Calculated properties

Calculations on tetragonal CsKMgSe2 (P-4m2, no. 115) (at 1.5 gigapascals) with r2SCAN yield a ΔV/V of -5.010 %.
With r2SCAN, we obtain for rhombohedral As2Mo2O (R-3m, no. 166) (+3% axial strain along [0001] at fixed cross-section) an electronic DOS in a window of about ±0.2 eV centered on the Fermi energy of 0.751 states/eV per atom and an energy relative to the unstrained structure of 9.140 meV per atom.
With PBEsol, we obtain for tetragonal Br4Cd3F2 (I4/mmm, no. 139) a V/N of 29.5 Å3/atom.
With GFN1-xTB (tight binding), we obtain for orthorhombic CoNi2Si6 (Immm, no. 71) (-1.6% (001) biaxial strain) an energy relative to the unstrained structure of 3.299 meV per atom and an avg. in-plane stress (+ = tension) of -2.521 GPa.
With r2SCAN, we obtain for NiWO4 (P2/c) (remark: doubtful) a harmonic average of the effective mass of holes over crystal directions of 1.641 mₑ.
Calculations on YTeCl (P63mc) with PBE+D3(BJ) yield an effective mass of electrons of 0.57 mₑ.
Calculations on AuGaPAs (Pmm2) with PBEsol yield a ΔEf of -0.03 eV/atom.
With LDA, we obtain for ST12 carbon a theoretical band gap of 5.05 eV. As measured, C (diamond, Fd-3m) has a band gap of 5.48 eV (0 K).
With r2SCAN, we obtain for tetragonal MnNi3 (P4/mmm, no. 123) a maximum site-projected spin moment of 3.436 Bohr magnetons. Measurements on MnNi3 (Pm-3m) find an ordered moment of 3.5 μB (for Mn, roughly).
With MACE-MPA-0 (machine-learned potential), we obtain for trigonal AlAs5Ga5P (P3m1, no. 156) (remark: without LO-TO splitting) a highest phonon wavenumber at q = 0 (without LO–TO splitting) of 340 cm⁻¹.
With LDA, we obtain for trigonal AuGaTe2 (P3m1, no. 156) (+2% biaxial strain in (0001), no Poisson relaxation) an electronic DOS in a window of about ±0.2 eV centered on the Fermi energy of 0.346 states/eV per atom, an energy relative to the unstrained structure of 8.542 meV per atom and an avg. in-plane stress (+ = tension) of 2.348 GPa.
Calculations on palmierite-type strontium orthovanadate (+2.4% strain applied along the [0001] axis) with r2SCAN yield an effective mass of electrons of 2.21 mₑ.
With r2SCAN, we obtain for cubic boron antimonide (Pm-3m, no. 221) an electronic DOS in a window of about ±0.2 eV centered on the Fermi energy of 0.455 states/eV per atom and a mean Fermi velocity ⟨vF⟩ of 14.35 10⁵ m/s.
Calculations on monoclinic Al2GaN4Sc (Cm, no. 8) (-4.5% strain applied along the [010] axis) with r2SCAN yield a harmonic average of the effective mass of holes over crystal directions of 1.100 mₑ, an energy relative to the unstrained structure of 21.77 meV per atom and a uniaxial normal stress (compression negative) of -13.55 GPa.
Calculations on YIn3N4 (R-3m) with HSE06 yield a theoretical band gap of 1.72 eV.
With r2SCAN, we obtain for rhombohedral Al3As3InP (R3m, no. 160) a theoretical band gap of 1.35 eV.
Calculations on GaAlP2 (P-4m2) (+0.75% uniaxial strain along [100]) with PBE (remark: without LO-TO splitting) yield a highest phonon wavenumber at q = 0 (without LO–TO splitting) of 423 cm⁻¹.
With MS2, we obtain for tetragonal AgCsF3 (I4/mcm, no. 140) a theoretical band gap of 0.00 eV.
With LDA, we obtain for tetragonal PbSi (I-4m2, no. 119) an electronic DOS in a window of about ±0.2 eV centered on the Fermi energy of 0.453 states/eV per atom.
With PET-OMat-S (machine-learned potential), we obtain for tetragonal LaSb2SmTe2 (P4mm, no. 99) (remark: without LO-TO splitting) a highest phonon wavenumber at q = 0 (without LO–TO splitting) of 133 cm⁻¹.
Calculations on trigonal BN6Sc4Y (P3m1, no. 156) with r2SCAN yield a harmonic average of the effective mass of holes over crystal directions of 2.763 mₑ.
Calculations on rhombohedral LaRbS2 (R-3m, no. 166) (+1.6% axial strain along [0001] at fixed cross-section) with PBEsol yield a harmonic average of the effective mass of holes over crystal directions of 0.760 mₑ, an energy relative to the unstrained structure of 1.316 meV per atom and a uniaxial normal stress (compression negative) of 0.951 GPa.
Calculations on monoclinic manganese dibromide (C2/m, no. 12) (at 0.5 gigapascals) with rev-vdW-DF2 yield a V/N of 25.6 Å3/atom.
Calculations on MgCdSSe (P3m1) (+3.6% uniaxial strain along [11-20]) with PBE yield an effective mass of electrons of 0.17 mₑ.